Calculated properties

crystal & symmetry & method & result & experiment \\
\hline
Ag$_3$ScF$_6$ & P6$_3$22 & r2SCAN meta-GGA & average electron effective mass 0.61 mₑ & - \\
KNa$_3$TcO$_5$ & C2/m & r2SCAN meta-GGA & minimum Tc–O interatomic distance 1.77 Å; minimum Na–O interatomic distance 2.24 Å; minimum K–O interatomic distance 2.80 Å & - \\
K$_2$NiSb$_2$ & Cmcm & r2SCAN+rVV10 & magnitude of C$_Q$(Sb) 373 MHz; maximum antimony nuclear quadrupole resonance (NQR) frequency 112 MHz & - \\
NbCoIr & P63/mmc & r2SCAN meta-GGA & interband imaginary permittivity ε″ at 0.5 eV 37; interband imaginary permittivity ε″ at 0.75 eV 33; interband imaginary permittivity ε″ at 1 eV 28; interband imaginary permittivity ε″ at 1.25 eV 36; interband imaginary permittivity ε″ at 1.5 eV 31; interband imaginary permittivity ε″ at 2 eV 34 & - \\
Y4GeSb2As & P2/m & r2SCAN+rVV10 & orbital-resolved DOS at E$_F$ for Y 4d (eV⁻¹ per Y atom) 0.24; orbital-resolved DOS at E$_F$ for Ge 4s (eV⁻¹ per Ge atom) 0.004; orbital-resolved DOS at E$_F$ for Ge 4p (eV⁻¹ per Ge atom) 0.77; orbital-resolved DOS at E$_F$ for Sb 5s (eV⁻¹ per Sb atom) 0.003; orbital-resolved DOS at E$_F$ for Sb 5p (eV⁻¹ per Sb atom) 0.36; orbital-resolved DOS at E$_F$ for As 4s (eV⁻¹ per As atom) 0.002 & - \\
Rb3CuSe2 & R-3c & r2SCAN+rVV10 & valence-band hole effective mass within the ab plane 19 mₑ; c-axis hole effective mass 14 mₑ & - \\
Ra$_2$Fe(HP$_2$O$_7$)(P$_2$O$_7$) & P1 & r2SCAN+U shifted to the HSE06 gap & index of refraction at 38° to the b-axis for a wavelength of 589 nm 1.69; refractive index at 589 nm at 34° to the c axis 1.72; n(589 nm) at 46° from the a axis 1.73 & - \\
K4ThPu3S8 & R-3m & r2SCAN+rVV10 & enthalpy of formation -2.0 eV atom⁻¹ & - \\
Y$_4$Sb$_3$Se & Cmmm & r2SCAN+rVV10 & absorption cross section per unit volume of a small sphere in water from 400 to 700 nm 12 μm²/μm³; absorption cross section per unit volume of a small sphere in water from 700 to 1350 nm 6.8 μm²/μm³ & - \\
C$_6$H$_{12}$N$_5$NaO$_5$ & P-1 & r2SCAN+rVV10 & average Bader charge of Na 0.89 e; average Bader charge of C 0.33 e; average Bader charge of O -1.16 e; average Bader charge of N -0.51 e; average Bader charge of H 0.46 e & - \\
C$_6$H$_7$K$_2$NO$_9$S & P-1 & r2SCAN+rVV10 & volume 11 Å^3/atom & volume 11.80 Å³/atom (133 K, diffraction) \\
ScAu$_6$In & C2/m & r2SCAN meta-GGA & interband imaginary permittivity ε″ at 0.5 eV 65; interband imaginary permittivity ε″ at 0.75 eV 43; interband imaginary permittivity ε″ at 1 eV 40; interband imaginary permittivity ε″ at 1.25 eV 48; interband imaginary permittivity ε″ at 1.5 eV 39; interband imaginary permittivity ε″ at 2 eV 24 & - \\
magnesium scandium selenide & I-42d & r2SCAN shifted to the HSE06 gap & long-wavelength refractive index 2.72; ε$_∞$ 7.42; n at 589 nm 3.13; optical birefringence (λ → ∞) 0.066; birefringence at 589 nm 0.184; optical absorption edge at 1 μm⁻¹ (direct transitions only) 2.17 eV & - \\
Co$_3$Ni & Pmm2 & r2SCAN meta-GGA & enthalpy of formation 0.0 eV atom⁻¹ & - \\
Nb3W4Mo4 & C2/m & r2SCAN meta-GGA & bare Drude plasma energy 7.02 eV; smallest principal value of unscreened ħω_p 6.73 eV; energy of the lowest plasmon mode 10.84 eV; localized surface plasmon resonance quality factor −ε$_1$/ε$_2$ at 633 nm 0.12; fraction of incident sunlight absorbed by an opaque specimen 34 %; T$_{lum}$ (film thickness 10 nm) 17 % & - \\
Y6NiSi2S14 & P3 & r2SCAN meta-GGA & minimum Si–S interatomic distance 2.10 Å; minimum Ni–S interatomic distance 2.49 Å; minimum Y–S interatomic distance 2.69 Å & - \\
Nb2TeSe8 & I422 & HSE06 hybrid DFT & calculated E$_g$^SOC 0.00 eV & - \\
C$_{12}$H$_{10}$Cd$_2$N$_{16}$ & P-1 & r2SCAN+rVV10 & volume 11 Å^3/atom & volume 11.77 Å³/atom (293 K, diffraction) \\
Sc2Rh6C & Fm-3m & r2SCAN meta-GGA & interband imaginary permittivity ε″ at 3 eV 16; interband imaginary permittivity ε″ at 5 eV 8.3 & - \\
Cs$_7$Ni$_4$F$_{15}$ & P2$_1$/c & r2SCAN+U & total magnetic moment per atom 0.0 μB/atom & - \\
ordered CuIn$_{0.5}$Al$_{0.5}$Te$_2$ & I-4 & r2SCAN+rVV10 shifted to the HSE06 gap & long-wavelength refractive index 3.00; ε$_∞$ 9.01; n at 589 nm 3.62; optical birefringence (λ → ∞) 0.039; birefringence at 589 nm 0.005; optical absorption edge at 1 μm⁻¹ (direct transitions only) 1.58 eV & - \\
C15H17F2NO2 & P21 & r2SCAN+rVV10 shifted to the HSE06 gap & long-wavelength refractive index 1.70; ε$_∞$ 2.88; n at 589 nm 1.74; optical birefringence (λ → ∞) 0.220; birefringence at 589 nm 0.254; Abbe no. 24 & - \\
SrHgSiS$_4$ & Ama2 & r2SCAN+rVV10 & b-axis hole mass m$_h$,b 0.34 mₑ; c-axis hole effective mass 0.95 mₑ; hole mass along the a-axis 2.8 mₑ & - \\
CrMn$_3$Ni$_{12}$ & P4/mmm & r2SCAN meta-GGA & orbital-resolved DOS at E$_F$ for Cr 3d (eV⁻¹ per Cr atom) 1.21; orbital-resolved DOS at E$_F$ for Mn 3d (eV⁻¹ per Mn atom) 0.19; orbital-resolved DOS at E$_F$ for Ni 3d (eV⁻¹ per Ni atom) 0.52 & - \\